Simulation summary

We ran r²SCAN on Ho2S3 (R-3) (remark: 4f levels left out) and found that its computed energy gap is 2.72 eV. Measurements on Ho2S3 (monoclinic, P21/m) find a band gap of 2.58 eV.

We ran GW (G0W0@r2SCAN) on KAl(SO4)2 (P-3) and found that its computed energy gap is 9.92 eV.

When Gd2Ni7 (R-3m) is calculated with r²SCAN, the maximum on-site magnetic moment is 7.12 μB, the μ_0M_s is 1.17 T, the spin polarization ratio at the Fermi energy (absolute value) is 51 % and the min(E_non-FM) − EFM is -30 meV per magnetic atom. In experiments on Gd2Ni7 (phase not stated), the saturation moment per atom is 1.406 μB (probably not fully saturated).

We ran r²SCAN on LaHfF7 (P2_1/m) and found that its mean atomic volume is 13.0 Å^3/atom.

We ran r²SCAN on Li2Cu2O3 (C2/m) and found that its maximum on-site magnetic moment is 0.58 μB, its μ_0M_s is 0.00 T and its min(E_non-FM) − EFM is -125 meV per magnetic atom.

When Mn2AlGeTe6 (R3) is calculated with r²SCAN, the formation enthalpy is -0.33 eV/atom.

We ran r2SCAN+rVV10 on KCu4Ga2 (R-3m) and found that its computed energy gap is 0.00 eV.

We ran r²SCAN on LuTaO4 (P2_1) and found that its mean atomic volume is 11.2 Å^3/atom. In experiments on LuTaO4 (P2/c), the volume is 11.92 Å³/atom (diffraction).